Computed values

ZrRh2Cu in P4/mmm
functional: r²SCAN
a-axis lattice constant: 4.021 Å
lattice parameter c: 3.651 Å
D$_{calc}$: 10.14 g/cm³
average nearest-neighbor distance: 2.716 Å

ZnAlAsSe in R3m, #160
functional: r²SCAN
a-axis lattice constant: 4.009 Å
lattice parameter c: 19.62 Å
D$_{calc}$: 4.492 g/cm³
average nearest-neighbor distance: 2.431 Å

Ba3LaO4 in C2/m
functional: r²SCAN
a-axis lattice constant: 12.76 Å
unit cell dimension b: 3.805 Å
lattice parameter c: 6.685 Å
D$_{calc}$: 6.402 g/cm³
average nearest-neighbor distance: 2.586 Å
conventional unit-cell parameter β: 100.7 degrees

Ba3SrTa2O9 in P63/m
functional: HSE06
a-axis lattice constant: 6.075 Å
lattice parameter c: 15.52 Å
D$_{calc}$: 6.731 g/cm³
average nearest-neighbor distance: 2.137 Å
average distance between Ba and its 6 nearest neighbours: 2.796 Å
experimental value: a = 6.078, c = 15.336 Å (diffraction)

zinc telluride in P6$_{4}$22, #181, -1.6% uniaxial strain along [1-100]
functional: r²SCAN
a-axis lattice constant: 4.249 Å
lattice parameter c: 9.765 Å
D$_{calc}$: 6.238 g/cm³
average nearest-neighbor distance: 2.680 Å
shortest Zn–X distance (X in the first shell): 2.678 Å
longest Zn–X distance (X = first-shell neighbor): 2.693 Å
experimental value: unstrained ZnTe (zincblende, F-43m): density = 5.639 g/cm³

scandium indium gallium nitride (ScInGa$_{2}$N$_{4}$) in P2/m, #10, +3% uniaxial strain along [001]
functional: r²SCAN
a-axis lattice constant: 5.428 Å
unit cell dimension b: 3.100 Å
lattice parameter c: 5.558 Å
D$_{calc}$: 6.761 g/cm³
average nearest-neighbor distance: 2.166 Å
shortest N–X distance (X in the first shell): 2.109 Å

CaIn$_{2}$Bi intermetallic in C2/m, #12
functional: r²SCAN
remark: doubtful: the k-mesh, or the interpolation on it, may be too coarse
a-axis lattice constant: 6.556 Å
unit cell dimension b: 6.614 Å
lattice parameter c: 5.176 Å

BiAsSe$_{3}$ in R3m, #160, at 1 GPa
functional: r2SCAN+D3(BJ)
a-axis lattice constant: 3.933 Å
lattice parameter c: 28.17 Å
D$_{calc}$: 6.876 g/cm³
average nearest-neighbor distance: 2.750 Å
shortest Se–X distance (X in the first shell): 2.646 Å
longest Se–X distance (X = first-shell neighbor): 3.028 Å

calcium zinc silicide (CaZnSi) in P6$_{3}$/mmc, #194
functional: PBEsol
a-axis lattice constant: 4.181 Å
lattice parameter c: 8.075 Å
D$_{calc}$: 3.629 g/cm³
average nearest-neighbor distance: 2.658 Å

Sc$_{2}$CoAg intermetallic in P4/mmm, #123, at 6 GPa
functional: r²SCAN
a-axis lattice constant: 3.151 Å
lattice parameter c: 6.761 Å
D$_{calc}$: 6.352 g/cm³
average nearest-neighbor distance: 2.742 Å
shortest Co–X distance (X in the first shell): 2.683 Å
longest Co–X distance (X = first-shell neighbor): 2.683 Å

bismuth tantalate in Cmc2$_{1}$, #36
functional: r²SCAN
a-axis lattice constant: 3.923 Å
unit cell dimension b: 15.15 Å
lattice parameter c: 5.614 Å
D$_{calc}$: 9.040 g/cm³
average nearest-neighbor distance: 2.015 Å
experimental value: BiTaO4 (phase not stated): density = 9.149 g/cm³ (from XRD lattice parameters)

sulfur in Cmme, #67, at 0.5 GPa
functional: HSE06+D3
a-axis lattice constant: 3.832 Å
unit cell dimension b: 9.842 Å
lattice parameter c: 5.212 Å
D$_{calc}$: 2.167 g/cm³
average nearest-neighbor distance: 1.860 Å
shortest S–X distance (X in the first shell): 1.860 Å
experimental value: S (rhombic α, Fddd) at ambient pressure: density = 2.07 g/cm³ (293 K)

ZrZn intermetallic in Pm$\bar{3}$m, #221
functional: r²SCAN
a-axis lattice constant: 3.323 Å
D$_{calc}$: 7.087 g/cm³
average nearest-neighbor distance: 2.878 Å
experimental value: a = 3.336 Å (CsCl type)

Ge4SSeTe2 in Pm
functional: r2SCAN+rVV10
a-axis lattice constant: 4.624 Å
unit cell dimension b: 3.924 Å
lattice parameter c: 11.23 Å
D$_{calc}$: 5.351 g/cm³
average nearest-neighbor distance: 2.548 Å
conventional unit-cell parameter β: 90.51 degrees

ordered Mg$_{0.75}$Zn$_{0.25}$Te in P$\bar{4}$3m, #215, +1.5% biaxial strain in the (111) plane
functional: r²SCAN
a-axis lattice constant: 6.420 Å
D$_{calc}$: 4.072 g/cm³
average nearest-neighbor distance: 2.730 Å
shortest Te–X distance (X in the first shell): 2.677 Å
longest Te–X distance (X = first-shell neighbor): 2.816 Å
strain along the (111) plane normal: -1.119 %

B3P2Sb in P3m1, -0.5% biaxial strain in the (0001) plane
functional: r²SCAN
a-axis lattice constant: 3.366 Å
lattice parameter c: 8.330 Å
D$_{calc}$: 4.392 g/cm³
average nearest-neighbor distance: 1.991 Å
shortest P–X distance (X in the first shell): 1.917 Å
longest P–X distance (X = first-shell neighbor): 2.044 Å

potassium sodium lanthanum iodide (KNa$_{2}$LaI$_{6}$) in R3, #146
functional: r²SCAN
a-axis lattice constant: 8.198 Å
lattice parameter c: 22.49 Å
D$_{calc}$: 3.751 g/cm³
average nearest-neighbor distance: 3.216 Å
shortest Na–X distance (X in the first shell): 3.179 Å
longest Na–X distance (X = first-shell neighbor): 3.308 Å

In$_{3}$Al$_{4}$P$_{4}$As$_{3}$ in R3m, #160
functional: r²SCAN
a-axis lattice constant: 4.053 Å
lattice parameter c: 70.03 Å
D$_{calc}$: 4.007 g/cm³
average nearest-neighbor distance: 2.457 Å

BaPtInSn$_{2}$ intermetallic in Imm2, #44, +1.6% biaxial strain in the (001) plane
functional: r²SCAN
a-axis lattice constant: 4.886 Å
unit cell dimension b: 5.034 Å
lattice parameter c: 11.20 Å
D$_{calc}$: 8.253 g/cm³
average nearest-neighbor distance: 2.864 Å
shortest In–X distance (X in the first shell): 2.735 Å

CuAsSe in P$\bar{3}$m1, #164
functional: r²SCAN
a-axis lattice constant: 3.918 Å
lattice parameter c: 9.691 Å
D$_{calc}$: 5.604 g/cm³
average nearest-neighbor distance: 2.352 Å
experimental value: CuAsSe (Pbcn): density = 5.5 g/cm³ (single crystal, measured density)

Hf$_{2}$SnS$_{2}$Se$_{4}$ in P3m1, #156
functional: r2SCAN+D3(BJ)
a-axis lattice constant: 3.729 Å
lattice parameter c: 18.35 Å
D$_{calc}$: 6.431 g/cm³
average nearest-neighbor distance: 2.626 Å
shortest Se–X distance (X in the first shell): 2.661 Å
longest Se–X distance (X = first-shell neighbor): 2.681 Å

ZrRhBi in F-43m
functional: r²SCAN
a-axis lattice constant: 6.406 Å
D$_{calc}$: 10.18 g/cm³
average nearest-neighbor distance: 2.774 Å
shortest Rh–X distance (X in the first shell): 2.774 Å
longest Rh–X distance (X = first-shell neighbor): 2.774 Å

SrAg2S2 in I41/amd, -1% uniaxial strain along [110]
functional: HSE06
a-axis lattice constant: 6.141 Å
lattice parameter c: 12.83 Å
D$_{calc}$: 5.045 g/cm³
average nearest-neighbor distance: 2.507 Å
shortest S–X distance (X in the first shell): 2.388 Å
longest S–X distance (X = first-shell neighbor): 2.388 Å

AgInGeSe$_{4}$ in I$\bar{4}$, #82, +0.5% uniaxial strain along [001]
functional: HSE06
a-axis lattice constant: 5.850 Å
lattice parameter c: 11.06 Å
D$_{calc}$: 5.363 g/cm³
average nearest-neighbor distance: 2.453 Å
shortest Se–X distance (X in the first shell): 2.376 Å
longest Se–X distance (X = first-shell neighbor): 2.682 Å

Ti$_{2}$V$_{3}$Ni intermetallic in R$\bar{3}$m, #166
functional: r²SCAN
a-axis lattice constant: 4.857 Å
lattice parameter c: 12.40 Å
D$_{calc}$: 6.040 g/cm³
average nearest-neighbor distance: 2.579 Å

CuGeAs$_{2}$ in I$\bar{4}$2d, #122
functional: r²SCAN
a-axis lattice constant: 5.583 Å
lattice parameter c: 10.91 Å
D$_{calc}$: 5.588 g/cm³
average nearest-neighbor distance: 2.374 Å
average distance between Ge and its 4 nearest neighbours: 2.452 Å

PbSi$_{3}$C$_{3}$Sn in Pm, #6
functional: r²SCAN
a-axis lattice constant: 6.172 Å
unit cell dimension b: 3.222 Å
lattice parameter c: 6.440 Å
D$_{calc}$: 5.785 g/cm³
average nearest-neighbor distance: 1.989 Å
conventional unit-cell parameter β: 90.62 degrees

LiBa2CuSb2 in P-6m2
functional: r²SCAN
a-axis lattice constant: 4.735 Å
lattice parameter c: 9.410 Å
D$_{calc}$: 5.349 g/cm³
average nearest-neighbor distance: 3.021 Å

indium gallium aluminum antimonide (InGa$_{2}$AlSb$_{4}$) in I$\bar{4}$, #82, +3% uniaxial strain along [110]
functional: r²SCAN
a-axis lattice constant: 6.345 Å
lattice parameter c: 12.30 Å
D$_{calc}$: 5.157 g/cm³
average nearest-neighbor distance: 2.686 Å
shortest In–X distance (X in the first shell): 2.819 Å
longest In–X distance (X = first-shell neighbor): 2.843 Å

stannite Cu$_{2}$CdGeTe$_{4}$
functional: r²SCAN
a-axis lattice constant: 6.182 Å
lattice parameter c: 12.00 Å
D$_{calc}$: 5.958 g/cm³
average nearest-neighbor distance: 2.614 Å
shortest Cd–X distance (X in the first shell): 2.839 Å
longest Cd–X distance (X = first-shell neighbor): 2.839 Å
experimental value: a = 6.127 Å (tetragonal, X-ray diffraction), density = 6.12 g/cm³ (stannite, 300 K, X-ray)

K2TlCl3 in Immm, +1% biaxial strain in the (100) plane
functional: HSE06
a-axis lattice constant: 4.485 Å
unit cell dimension b: 6.464 Å
lattice parameter c: 13.75 Å
D$_{calc}$: 3.241 g/cm³
average nearest-neighbor distance: 3.183 Å
shortest Tl–X distance (X in the first shell): 3.232 Å

Ba$_{4}$Pt$_{2}$ZnCuSb$_{4}$ in Imm2, #44, -2% uniaxial strain along [001]
functional: r²SCAN
a-axis lattice constant: 4.660 Å
unit cell dimension b: 19.66 Å
lattice parameter c: 7.819 Å
D$_{calc}$: 7.212 g/cm³
average nearest-neighbor distance: 2.897 Å
shortest Sb–X distance (X in the first shell): 2.604 Å